| Formula | Symmetry | System | Theory | Remark | Result | experiment |
|---|---|---|---|---|---|---|
| Ba2NiF6 | P-3m1 | (10-10) surface, 9.9 Å film | HSE06 hybrid DFT | - | conduction band minimum below the vacuum level 0.6 eV | - |
| MgCo | Fd-3m | - | rev-vdW-DF2 | - | electronic density of states near the Fermi level (within about 0.4 eV) 1.068 states/eV per atom; spin polarization ratio near the Fermi energy -43.51 %; largest single-site spin moment (m_max) 1.443 Bohr magnetons | - |
| tetragonal GeP | - | - | GGA-PBEsol | - | V/N 18 Å³/atom | GeP (C2/m): volume = 20.75 Å³/atom (90 K, diffraction) |
| La4Te2SeS | P2/m | neutral O interstitial (O_i), 32-atom cell | HISS | - | electronic density of states near the Fermi level (within about 0.4 eV) 0.372 states/eV per atom | - |
| K3NaZn2Sn2 | Pm | substitutional Cs impurity at the K site (Cs_K) (site 3 of 3), 1 in 12 | optB88-vdW | doubtful: it includes the strain energy of another functional's geometry | substitution energy E_sub 0.0 eV | - |
| Nb4Mn3Fe | Pmmm | - | GGA-PBEsol | - | lattice parameter a 3.031 Å; lattice parameter b 4.283 Å; lattice parameter c 8.542 Å | - |
| Ag2CdSiS4 | Pmn2_1 | substitutional vanadium impurity at the Ag site, 1 in 8 | r2SCAN meta-GGA | - | net spin magnetisation per cell 3.926 Bohr magnetons; largest single-site spin moment (m_max) 2.761 Bohr magnetons | - |
| RhClI2 | C2/m | - | HSE06+D3 | - | V/N 30 Å³/atom | - |
| AlSBr | C2/m | substitutional Mg impurity at the Al site (Mg_Al), 1 in 12 | SCAN+rVV10 | - | net spin magnetisation per cell 1.001 Bohr magnetons; largest single-site spin moment (m_max) 0.436 Bohr magnetons | - |
| NaCrF6 | Fm-3m | (001) surface, 8.1 Å film | GGA-PBEsol | - | surface energy 0.1 J m⁻² | - |
| CuFeSb | R3m | substitutional Zn impurity at the Cu site (Zn_Cu) (8-fold site), 1 in 8 | WC | - | electronic density of states near the Fermi level (within about 0.4 eV) 0.637 states/eV per atom; spin polarization ratio near the Fermi energy -16.48 %; net spin magnetisation per cell 16.96 Bohr magnetons; largest single-site spin moment (m_max) 2.562 Bohr magnetons | - |
| Zr4Ag | I4/m | (110) surface, 15.1 Å film | DFT-LDA | doubtful: it includes the strain energy of another functional's geometry | surface energy 2.5 J m⁻² | - |
| Zr3Co2In3 | P31m | neutral Co vacancy (V_Co), 24-atom cell, from the pure elements | GAM | doubtful: it includes the strain energy of another functional's geometry | E_f 1.6 eV | - |
| Y2BiSbO8 | Cmmm | (010) surface, 10.8 Å film | HSE06 hybrid DFT | - | conduction band minimum below the vacuum level 6.1 eV | - |
| Hf4FeIr3 | I4/mmm | neutral Ir vacancy (V_Ir) (8-fold site), 32-atom cell | GGA-PBEsol | - | electronic density of states near the Fermi level (within about 0.4 eV) 0.698 states/eV per atom; spin polarization ratio near the Fermi energy 12.39 %; largest single-site spin moment (m_max) 1.470 Bohr magnetons | - |
| Cu5Si2S7 | C2 | neutral N interstitial (N_i), 28-atom cell | optB88-vdW | - | electronic density of states near the Fermi level (within about 0.4 eV) 0.385 states/eV per atom | - |
| wolframite-type GaTaO4 | - | substitutional C impurity at the O site (C_O) (next to 2 Ga and 1 Ta), 12.5% C | rMGGAC | - | calculated maximum gap around the Fermi energy 2.249 eV; calculated occupied-unoccupied gap 2.249 eV | undoped GaTaO4 (P2/c): band gap = 4.61 eV (powder, diffuse reflectance) |
| PdAu4Al | Amm2 | (010) surface, 4.0 Å film | GGA-PBEsol | doubtful | electronic density of states near the Fermi level (within about 0.2 eV) 0.477 states/eV per atom | - |
| Ba2TiSnO6 | Amm2 | substitutional Sr impurity at the Ba site (Sr_Ba), 1 in 6 | r2SCAN meta-GGA | - | calculated maximum gap around the Fermi energy 2.921 eV; calculated occupied-unoccupied gap 2.921 eV | - |
| 2H-SnS2 | P-3m1 | Li substituting for Sn, 16.7% Li | DFT-LDA | doubtful: the moment doesn't fit the electron count, so bands are partly filled on this k-mesh | net spin magnetisation per cell 2.564 Bohr magnetons; largest single-site spin moment (m_max) 0.220 Bohr magnetons | - |
| RuWO5 | Amm2 | substitutional P impurity at the O site (P_O) (next to 2 Ru and 1 W), 1 in 20 | GGA-PBEsol | - | substitution energy E_sub 4.0 eV | - |
| AsP | P3m1 | neutral O interstitial (O_i), 36-atom cell, As-rich | SevenNet-l3i5 (machine-learned potential) | doubtful: it includes the strain energy of another functional's geometry | E_f -0.1 eV | - |
| SnSi2As4 | P-42m | substitutional Al impurity at the Sn site (Al_Sn), 1 in 4 | TM | doubtful: it includes the strain energy of another functional's geometry | substitution energy E_sub -0.1 eV | - |
| Hf2Nb2Ti3C7 | R-3m | - | r2SCAN meta-GGA | - | lattice parameter a 3.163 Å; lattice parameter c 54.02 Å | - |